First-principles data

## CaSiH (R-3m)
r2SCAN+rVV10 results
theoretical density: 2.19 g cm⁻³
energy relative to competing phases: 27 meV/atom
cohesive energy of the solid: 3.67 eV atom⁻¹
Fermi-level density of states: 0.13 per eV per atom

## T-La2CuO4 (I4/mmm)
r2SCAN+rVV10 results
maximum magnetic moment on an individual atom: 0.50 μB
μ0M: 0.00 T
ferromagnetic stabilization energy relative to the lowest competing magnetic order: -92 meV per magnetic atom
lab value: La2CuO4 (phase not stated): ordered moment = 0.48 μB (powder, for Cu, 10 K, sample with Neel temperature 220 K, neutron diffraction)

## PbInSeBr (R3m)
r2SCAN with spin-orbit coupling results
r2SCAN+SOC band gap: 0.23 eV

## KIBrCl (C2/m)
r2SCAN+rVV10 results
computed bandgap energy: 1.94 eV

## RbIBr2 (P21/m)
r2SCAN+rVV10 results
E_form: -1.05 eV atom⁻¹

## AuSb8 (P-1)
r2SCAN results
theoretical density: 7.32 g cm⁻³
energy relative to competing phases: 38 meV/atom
cohesive energy of the solid: 2.62 eV atom⁻¹
Fermi-level density of states: 0.32 per eV per atom

## Ba4Hf3PoO12 (P4/mbm)
HSE06 results
E_form: -3.02 eV atom⁻¹

## Pt2PdSi (Cmcm)
r2SCAN results
E_form: -0.58 eV atom⁻¹

## CsAuS2 (P4/mbm)
r2SCAN results
computed min. direct gap: 1.71 eV

## NaCuHfSe3 (Cmcm)
r2SCAN results
electronic part of the relative permittivity (εel): 8.97

## Li2LaIn (P63/mmc)
r2SCAN results
E_form: -0.29 eV atom⁻¹

## SnS2 (I41/amd)
r2SCAN+rVV10 results
remark: without LO-TO splitting
highest-frequency Γ mode without LO–TO splitting: 379 cm^-1
lab value: SnS2 (P-3m1): highest zone-centre phonon = 339 cm⁻¹ (single crystal, room-temperature far-infrared reflectivity)

## wurtz-stannite Cu2CdSiS4
r2SCAN results
E_form: -0.64 eV atom⁻¹

## SmPdP (P63/mmc)
r2SCAN results
remark: 4f moments left out
magnetization M: 0.00 μ_B/atom

## Cs2MgCl4 (Pnma)
r2SCAN+rVV10 results
V/N: 33.2 A^3/atom
lab value: volume = 34.72 Å³/atom (diffraction)

## Na2SrZnSb2 (P21/m)
HSE06 results
computed bandgap energy: 0.57 eV